{"formula": "TiMnSi", "sg": "P-62m", "xc": "DFT (r2SCAN)", "maximum atomic magnetic moment μ_max [Bohr magnetons]": 3.07, "net magnetization [T]": 0.67, "absolute value of the spin polarization at EF [%]": 29}
{"formula": "Sr₂FeInO₅", "sg": "Ima2, #46", "xc": "r²SCAN+U", "maximum atomic magnetic moment μ_max [Bohr magnetons]": 3.70, "net magnetization [T]": 0.00, "magnetic energy difference ΔE = E_other − EFM (lowest-energy other order) [meV per magnetic atom]": -115}
{"formula": "Mg₂NiNF₃", "sg": "P4/mmm, #123", "xc": "r²SCAN+rVV10", "maximum atomic magnetic moment μ_max [Bohr magnetons]": 1.58, "net magnetization [T]": 0.00, "magnetic energy difference ΔE = E_other − EFM (lowest-energy other order) [meV per magnetic atom]": -149}
{"formula": "Ca₃IrO₆", "sg": "P2₁/c, #14", "xc": "DFT (r2SCAN)", "maximum atomic magnetic moment μ_max [Bohr magnetons]": 1.17, "net magnetization [T]": 0.00, "magnetic energy difference ΔE = E_other − EFM (lowest-energy other order) [meV per magnetic atom]": -35}
{"formula": "chalcopyrite CuFeSe₂", "xc": "DFT (r2SCAN)", "maximum atomic magnetic moment μ_max [Bohr magnetons]": 3.43, "net magnetization [T]": 0.00, "magnetic energy difference ΔE = E_other − EFM (lowest-energy other order) [meV per magnetic atom]": -344}
{"formula": "K₂LiFeCl₆", "sg": "P2₁/c, #14", "xc": "r²SCAN+U+rVV10", "maximum atomic magnetic moment μ_max [Bohr magnetons]": 3.97, "net magnetization [T]": 0.00, "magnetic energy difference ΔE = E_other − EFM (lowest-energy other order) [meV per magnetic atom]": -119.2}
{"formula": "Cu(OH)F", "sg": "P2₁/c, #14", "xc": "DFT (r2SCAN)", "maximum atomic magnetic moment μ_max [Bohr magnetons]": 0.71, "net magnetization [T]": 0.00, "magnetic energy difference ΔE = E_other − EFM (lowest-energy other order) [meV per magnetic atom]": -3}
{"formula": "Li₇VF₉", "sg": "Cm, #8", "xc": "r²SCAN+U", "maximum atomic magnetic moment μ_max [Bohr magnetons]": 2.18, "net magnetization [T]": 0.00, "magnetic energy difference ΔE = E_other − EFM (lowest-energy other order) [meV per magnetic atom]": -115}
{"formula": "CaMnO3", "sg": "Imma", "xc": "r²SCAN+U", "maximum atomic magnetic moment μ_max [Bohr magnetons]": 2.52, "net magnetization [T]": 0.00, "magnetic energy difference ΔE = E_other − EFM (lowest-energy other order) [meV per magnetic atom]": -30.3, "lab value": "CaMnO3 (Pnma): ordered moment = 2.6 μB (for Mn)"}
{"formula": "BaEuSi₂O₆", "sg": "P2₁, #4", "xc": "DFT (r2SCAN)", "remark": "the magnetic order is undecided", "maximum atomic magnetic moment μ_max [Bohr magnetons]": 6.75, "net magnetization [T]": 0.54, "magnetic energy difference ΔE = E_other − EFM (lowest-energy other order) [meV per magnetic atom]": 0.0}
{"formula": "Li₈Fe₂Pd₉", "sg": "P3̄m1, #164", "xc": "DFT (r2SCAN)", "remark": "the magnetic order is undecided", "maximum atomic magnetic moment μ_max [Bohr magnetons]": 3.06, "net magnetization [T]": 0.00, "absolute value of the spin polarization at EF [%]": 0.0, "magnetic energy difference ΔE = E_other − EFM (lowest-energy other order) [meV per magnetic atom]": -1}
{"formula": "Y₂CoTiO₆", "sg": "P2₁/m, #11", "xc": "r²SCAN+U", "maximum atomic magnetic moment μ_max [Bohr magnetons]": 2.56, "net magnetization [T]": 0.00, "magnetic energy difference ΔE = E_other − EFM (lowest-energy other order) [meV per magnetic atom]": -13}
{"formula": "Mn2CrN4", "sg": "Fd-3m", "xc": "DFT (r2SCAN)", "maximum atomic magnetic moment μ_max [Bohr magnetons]": 2.84, "net magnetization [T]": 1.36, "absolute value of the spin polarization at EF [%]": 85, "magnetic energy difference ΔE = E_other − EFM (lowest-energy other order) [meV per magnetic atom]": 37}
{"formula": "MnCoGe₂", "sg": "P2₁, #4", "xc": "DFT (r2SCAN)", "maximum atomic magnetic moment μ_max [Bohr magnetons]": 2.75, "net magnetization [T]": 0.00, "absolute value of the spin polarization at EF [%]": 0.0, "magnetic energy difference ΔE = E_other − EFM (lowest-energy other order) [meV per magnetic atom]": -17}
{"formula": "Na₂FeCrS₄", "sg": "P2/m, #10", "xc": "DFT (r2SCAN)", "maximum atomic magnetic moment μ_max [Bohr magnetons]": 3.85, "net magnetization [T]": 0.00, "magnetic energy difference ΔE = E_other − EFM (lowest-energy other order) [meV per magnetic atom]": -59.5}
{"formula": "Sc₄AlAs", "sg": "I4mm, #107", "xc": "DFT (r2SCAN)", "maximum atomic magnetic moment μ_max [Bohr magnetons]": 0.22, "net magnetization [T]": 0.09, "absolute value of the spin polarization at EF [%]": 25, "magnetic energy difference ΔE = E_other − EFM (lowest-energy other order) [meV per magnetic atom]": 6}
{"formula": "Fe₁₅Ni", "sg": "R3̄m, #166", "xc": "DFT (r2SCAN)", "maximum atomic magnetic moment μ_max [Bohr magnetons]": 2.81, "net magnetization [T]": 2.53, "absolute value of the spin polarization at EF [%]": 62, "magnetic energy difference ΔE = E_other − EFM (lowest-energy other order) [meV per magnetic atom]": 95}
{"formula": "PaCo₂Si₂", "sg": "I4/mmm, #139", "xc": "DFT (r2SCAN)", "maximum atomic magnetic moment μ_max [Bohr magnetons]": 0.92, "net magnetization [T]": 0.19, "absolute value of the spin polarization at EF [%]": 21, "magnetic energy difference ΔE = E_other − EFM (lowest-energy other order) [meV per magnetic atom]": 27.3}
{"formula": "CdTi₂S₄", "sg": "Fd3̄m, #227", "xc": "DFT (r2SCAN)", "maximum atomic magnetic moment μ_max [Bohr magnetons]": 0.79, "net magnetization [T]": 0.16, "absolute value of the spin polarization at EF [%]": 100, "magnetic energy difference ΔE = E_other − EFM (lowest-energy other order) [meV per magnetic atom]": 21}
{"formula": "Pd₅PtCu₂", "sg": "P4/nmm, #129", "xc": "DFT (r2SCAN)", "remark": "the magnetic order is undecided", "maximum atomic magnetic moment μ_max [Bohr magnetons]": 0.19, "net magnetization [T]": 0.11, "absolute value of the spin polarization at EF [%]": 39, "magnetic energy difference ΔE = E_other − EFM (lowest-energy other order) [meV per magnetic atom]": 0.7}
{"formula": "CuMnCrO₄", "sg": "Imma, #74", "xc": "r²SCAN+U", "maximum atomic magnetic moment μ_max [Bohr magnetons]": 3.17, "net magnetization [T]": 0.97, "absolute value of the spin polarization at EF [%]": 100, "magnetic energy difference ΔE = E_other − EFM (lowest-energy other order) [meV per magnetic atom]": 26}
{"formula": "NiMnFe₂O₆", "sg": "R3, #146", "xc": "DFT (PBE)", "maximum atomic magnetic moment μ_max [Bohr magnetons]": 3.46, "net magnetization [T]": 0.59, "magnetic energy difference ΔE = E_other − EFM (lowest-energy other order) [meV per magnetic atom]": -106}
{"formula": "Mg₂MoO₄", "sg": "Cmmm, #65", "xc": "r²SCAN+U", "maximum atomic magnetic moment μ_max [Bohr magnetons]": 1.09, "net magnetization [T]": 0.00, "magnetic energy difference ΔE = E_other − EFM (lowest-energy other order) [meV per magnetic atom]": -25.6}
{"formula": "K₂LiMnP₂", "sg": "P4̄m2, #115", "xc": "DFT (PBE)", "maximum atomic magnetic moment μ_max [Bohr magnetons]": 3.54, "net magnetization [T]": 0.34, "absolute value of the spin polarization at EF [%]": 100, "magnetic energy difference ΔE = E_other − EFM (lowest-energy other order) [meV per magnetic atom]": 11.3}
{"formula": "SrCu2CoOSe2", "sg": "C2", "xc": "DFT (r2SCAN)", "maximum atomic magnetic moment μ_max [Bohr magnetons]": 2.37, "net magnetization [T]": 0.00, "magnetic energy difference ΔE = E_other − EFM (lowest-energy other order) [meV per magnetic atom]": -109}
{"formula": "TcMnIr2", "sg": "Pmma", "xc": "DFT (PBEsol)", "maximum atomic magnetic moment μ_max [Bohr magnetons]": 2.26, "net magnetization [T]": 0.00, "absolute value of the spin polarization at EF [%]": 0.0}
{"formula": "Sr₄Fe₄O₁₁", "sg": "I4/mmm, #139", "xc": "r²SCAN+U", "maximum atomic magnetic moment μ_max [Bohr magnetons]": 3.76, "net magnetization [T]": 0.00, "magnetic energy difference ΔE = E_other − EFM (lowest-energy other order) [meV per magnetic atom]": -105, "lab value": "Sr4Fe4O11 (Cmmm): ordered moment = 3.55 μB (for Fe, the largest, as the other Fe site stays paramagnetic)"}
{"formula": "Ni₁₅Al₄Sb", "sg": "P4/mmm, #123", "xc": "DFT (r2SCAN)", "remark": "the magnetic order is undecided", "maximum atomic magnetic moment μ_max [Bohr magnetons]": 0.38, "net magnetization [T]": 0.00, "absolute value of the spin polarization at EF [%]": 0.0, "magnetic energy difference ΔE = E_other − EFM (lowest-energy other order) [meV per magnetic atom]": -1}
{"formula": "LiFeO₂", "sg": "Pna2₁, #33", "xc": "hybrid DFT (HSE06)", "maximum atomic magnetic moment μ_max [Bohr magnetons]": 3.75, "net magnetization [T]": 0.00, "magnetic energy difference ΔE = E_other − EFM (lowest-energy other order) [meV per magnetic atom]": -253, "lab value": "LiFeO2 (tetragonal, I41/amd): ordered moment = 4.5 μB (for Fe, 77 K)"}
{"formula": "Sr₂Co₂O₅", "sg": "Pm, #6", "xc": "r²SCAN+U", "maximum atomic magnetic moment μ_max [Bohr magnetons]": 2.92, "net magnetization [T]": 0.00, "absolute value of the spin polarization at EF [%]": 74, "magnetic energy difference ΔE = E_other − EFM (lowest-energy other order) [meV per magnetic atom]": -38, "lab value": "SrCoO2.5 (Ima2): ordered moment = 3.12 μB (for Co, give or take 0.13, the larger of two, on the octahedral site, at 10 K, by neutron diffraction, on a powder)"}
{"formula": "Cs2LiFeO4", "sg": "I-4", "xc": "r²SCAN+rVV10", "remark": "the magnetic order is undecided", "maximum atomic magnetic moment μ_max [Bohr magnetons]": 2.08, "net magnetization [T]": 0.25, "magnetic energy difference ΔE = E_other − EFM (lowest-energy other order) [meV per magnetic atom]": 0.0}
{"formula": "KFeO₂", "sg": "I4̄2d, #122", "xc": "r²SCAN+U", "maximum atomic magnetic moment μ_max [Bohr magnetons]": 3.68, "net magnetization [T]": 0.00, "magnetic energy difference ΔE = E_other − EFM (lowest-energy other order) [meV per magnetic atom]": -304.9, "lab value": "KFeO2 (Pbca): ordered moment = 3.91 μB (for Fe)"}